First-principles data

At the r2SCAN+U level, Cu2Fe3O5 [C2/m] shows a cell volume per atom of 11.2 Å³ per atom. As measured, CsPbBr3 (Pnma) has a volume of 39.66 Å³/atom (293 K, diffraction). According to HSEsol, cesium lead bromide [Cmcm] has a cell volume per atom of 37.4 Å³ per atom. When CrF6K2Na (Fm-3m) is measured, the volume is 14.17 Å³/atom (293 K, diffraction). At the r2SCAN+rVV10 level, elpasolite CrF6K2Na shows a cell volume per atom of 13.7 Å³ per atom. At the r²SCAN level, F4LuRb [P-6] shows a cell volume per atom of 14.3 Å³ per atom. According to PBE, Al3Pt [Pm-3n] has a cell volume per atom of 15.5 Å³ per atom. At the r²SCAN level, 1H-AlCaSi [P-6m2] shows a cell volume per atom of 22.2 Å³ per atom. According to r²SCAN, As2CsFe2 [I4/mmm] has a cell volume per atom of 24.3 Å³ per atom. According to r2SCAN+rVV10, BiRbSe2 [R-3m] has a cell volume per atom of 31.6 Å³ per atom. At the vdW-DF-cx level, I2La2Sb [P-3m1] shows a cell volume per atom of 38.3 Å³ per atom. At the r²SCAN level, B4CaMgRh4 [F222] shows a cell volume per atom of 13.9 Å³ per atom. As measured, Nb6C5 (C2/m) has a volume of 12.00 Å³/atom (diffraction). According to r²SCAN, monoclinic Nb6C5 [C2/m] has a cell volume per atom of 12.2 Å³ per atom. Experimentally, Cu3Mn4O12Th (Im-3) has a volume of 9.96 Å³/atom (diffraction). According to r2SCAN+U, Cu3Mn4O12Th [Im-3] has a cell volume per atom of 10.0 Å³ per atom. At the r2SCAN+U level, Ca3CdCr8O16 [P-4m2] shows a cell volume per atom of 11.7 Å³ per atom. At the r²SCAN level, Ir2Mg2Sn [P4/mbm] shows a cell volume per atom of 17.1 Å³ per atom. According to r²SCAN, Cs2F6KTl [Fm-3m] has a cell volume per atom of 20.7 Å³ per atom. According to PBE, V3GaB5 [P-6m2] has a cell volume per atom of 9.3 Å³ per atom. At the r2SCAN+rVV10 level, HgMn3Te4 [I-42m] shows a cell volume per atom of 31.7 Å³ per atom. At the rev-vdW-DF2 level, TlTaS2 [P63/mmc] shows a cell volume per atom of 20.7 Å³ per atom. At the r2SCAN+U level, Fe5O9Rb3 [P-3m1] shows a cell volume per atom of 13.1 Å³ per atom. At the r²SCAN level, N5U4Y [P4/nmm] (NM calculation) shows a cell volume per atom of 14.2 Å³ per atom. According to r²SCAN, K2OsSnH6 [Fm-3m] has a cell volume per atom of 12.8 Å³ per atom. At the r2SCAN+rVV10 level, CSTa2 [P63/mmc] shows a cell volume per atom of 13.5 Å³ per atom. At the r²SCAN level, CuTcTi2 [Fm-3m] shows a cell volume per atom of 14.5 Å³ per atom. As measured, FeSi2 (P4/mmm) has a volume of 12.88 Å³/atom (diffraction). According to r²SCAN, iron disilicide [C2/m] has a cell volume per atom of 12.0 Å³ per atom. At the r2SCAN+rVV10 level, Te8Se [C2] shows a cell volume per atom of 33.8 Å³ per atom. According to r²SCAN, CuMg3Si2Y3 [P-62m] has a cell volume per atom of 21.2 Å³ per atom. At the r²SCAN level, KO2V [R-3m] shows a cell volume per atom of 12.2 Å³ per atom. At the r²SCAN level, AlB2BiO6 [R-3] shows a cell volume per atom of 10.2 Å³ per atom. At the PBE level, CdKSb [P4/nmm] shows a cell volume per atom of 33.0 Å³ per atom. At the r²SCAN level, Ga4Ir2Li [P4/mmm] shows a cell volume per atom of 15.1 Å³ per atom. At the r²SCAN level, B2Ba3Hf3O12 [P-62m] shows a cell volume per atom of 14.3 Å³ per atom. At the r²SCAN level, Fe3Te4Ti [P-43m] shows a cell volume per atom of 27.2 Å³ per atom.